Computed values

## TaON (Pca2_1), spin polarisation off
PBE results
volume: 10.6 Å³ per atom
measured: TaON (P21/c): volume 10.66 Å³/atom (diffraction)

## NiBe2 (Fd-3m)
r2SCAN results
bulk modulus: 171 GPa

## Si2(CN2)N2 (Pc), spin polarisation off
r2SCAN results
formation energy: -0.78 eV per atom

## SrVTe3 (P63/mmc)
PBE results
volume: 30.4 Å³ per atom

## RbMnCl4 (P-1)
r2SCAN+U+rVV10 results
shear modulus: 9 GPa
Young's modulus: 23 GPa

## K2NaOsO6 (Fm-3m)
r2SCAN results
formation energy: -1.38 eV per atom

## Mn8Ir9Ga2 (P4mm)
r2SCAN results
magnetic moment: 0.00 μB per atom

## Tl2SeO4 (P-3m1)
r2SCAN, on the structure from r2SCAN+rVV10 results
electronic permittivity in r2SCAN: 4.03

## VW3C4 (R3m)
r2SCAN results
volume: 10.1 Å³ per atom

## ZrTaOsIr (Pmmm)
PBE results
formation energy: -0.57 eV per atom

## Mn4FeB2P (I4/mcm)
r2SCAN results
volume: 10.0 Å³ per atom

## LiHfPS (P4/nmm)
r2SCAN+rVV10 results
calculated band gap: 0.00 eV

## B3O4Cl (C2)
r2SCAN+rVV10 results
volume: 12.3 Å³ per atom

## BiI3 (Pm-3m)
PBE results
magnetic moment: 0.00 μB per atom

## ReMnB (Fmmm), transition: Néel
PBE linear response, Monte Carlo results
Néel temperature by linear response: 597 K

## KMn4As3 (P4/mmm)
r2SCAN results
largest atomic moment: 3.96 μB
magnetisation: 0.00 T
lead of parallel spins over the best other order: -388 meV per magnetic atom